Computed values

[r2SCAN with spin-orbit coupling] Ca1 Ga1 H1 Si1 (P3m1): single-axis share of the spin texture at the conduction band minimum in r²SCAN = 99 %, r²SCAN spin-splitting energy ΔE at the CBM = 1 meV, single-axis spin fraction at the valence band edge in r²SCAN = 50 %, VBM spin splitting (r2SCAN) = 0.000 meV, r2SCAN Rashba coefficient α_R at the CBM = 0.18 eV Å
[r2SCAN, of the electrons alone, at long wavelengths] Al2 Na2 S3 Se1 (Fmm2): refractive index (RI) = 2.103, linear birefringence = 0.172
[r2SCAN+rVV10] As4 Mn1 (P2₁/c): average volume per atom = 21.2 Å³/atom
[a calculation of effective masses (r2SCAN on HSE06's structure, without spin-orbit coupling)] Pt1 S1 Sn1 (Pca2₁): average hole effective mass = 0.51 m_e, electron DOS mass = 0.61 m_e, electron effective mass in the lightest direction = 0.20 m_e, heaviest principal electron mass = 0.33 m_e, CB to CB+1 separation ΔE at the CBM k-point = 0.63 eV, DOS effective mass m_d* for holes = 1.78 m_e
[HSE06] antifluorite Na₂O: computed band gap = 3.38 eV
[r²SCAN] B6 Rh2 Ru4 Ta3 (P1): RMS Fermi velocity v_F,rms = 1.49 10⁵ m/s
[HSE06] Ca(N3)Cl (P21/m): computed E_g^dir = 5.58 eV
[PBE with spin-orbit coupling, by independent particles and with the shift to HSE06's gap] TlBi3O4I2 (Amm2), gap: HSE06, wavelength: 1550, thickness: 500: ion-clamped dielectric constant (independent-particle approximation, SOC included) = 7.13
[PBEsol] O14 Tl3 V5 (P31m): formation enthalpy = -2.06 eV/atom
[HSE06] O6 Sb1 Sn1 Y1 (P2₁/c): magnetization M = 0.00 μB/atom
[r²SCAN] Li2Zr2P3 (R-3m): average volume per atom = 17.4 Å³/atom
[r2SCAN+D4, from the Fermi surface] Li3 Rh1 (P6/mmm): mean plasma frequency = 5.14 eV
[r2SCAN+D4] I1 N1 Th1 (P4/nmm): electron DOS mass = 1.17 m_e, minimum interband spacing to the next-higher band over near-edge electron states = 0.61 eV, electron effective mass in the lightest direction = 0.58 m_e, heaviest principal electron mass = 9.21 m_e, CB to CB+1 separation ΔE at the CBM k-point = 0.70 eV, DOS effective mass m_d* for holes = 5.86 m_e
[r²SCAN] C15 TaV₂: formation enthalpy = -0.12 eV/atom
[PBEsol] Mo4 Ru6 Sc5 (I4/mmm): crystallographic density D_x = 8.62 g/cm^3, D(E_F) = 0.73 per eV per atom
[BEEF-vdW] Cs1 Li1 O3 Te1 (R3m): crystallographic density D_x = 3.48 g/cm^3
[HSE06] Bi1 O3 Rh1 (Pnma): computed E_g^dir = 1.98 eV
[HSE06] HgTiO3 (R-3c): computed band gap = 2.82 eV
[r2SCAN+U] 2H-AgCoO₂: average volume per atom = 10.9 Å³/atom
[r2SCAN+rVV10] Ca1 Cu1 P1 (P6₃/mmc): formation enthalpy = -1.00 eV/atom
[HSE06+D3] NaCaSb (Pnma): magnetization M = 0.00 μB/atom
[PBEsol] B2 Hf1 In1 Ti2 (R3m): line resistivity at 8 nm linewidth and 300 K (square cross-section) = 43.8 uOhm cm
[r²SCAN] Ni2BeZn2 (I4/mmm): resistivity ρ at 300 K = 5.7 uOhm cm
[time-dependent LDA] Cs2KAlBr6 (Fm-3m): main peak position of the TDDFT energy-loss function = 20.4 eV
[a symmetry test for piezoelectricity] titanite (CaTiSiO₅) (C2/c): (e31,f²/ε)_max = 0.0 GPa, hydrostatic charge constant (d_h) = 0.0 pC/N, largest shear piezoelectric strain constant = 0.0 pC/N, maximum thickness-shear electromechanical coupling coefficient k² = 0.0 %
[r²SCAN] Ge1 Sc2 Si2 (Pmmn): magnetization M = 0.00 μB/atom
[r²SCAN] Hf2 N1 Zr1 (P6₃/mmc): crystallographic density D_x = 10.96 g/cm^3, energy relative to the most stable decomposition products = 88 meV per atom, crystal binding energy relative to isolated atoms = 6.76 eV/atom, D(E_F) = 0.83 per eV per atom
[r2SCAN+rVV10] RbBiCr2O8 (C2/m): magnetization M = 0.00 μB/atom
[r²SCAN] Ho3 O3 Sb1 (C2/m): average volume per atom = 18.1 Å³/atom [experiment: volume 18.28 Å³/atom (293 K, diffraction)]
[r²SCAN] Rh2 Sb2 Sr1 (I4/mmm) (remark: the magnetic order is undecided): magnetization M = 0.18 μB/atom
[PBEsol] Ni6Be5Si4 (P-3m1): average volume per atom = 10.7 Å³/atom
[r2SCAN+rVV10] Fe1 Li1 S2 (I-42d): magnetization M = 0.00 μB/atom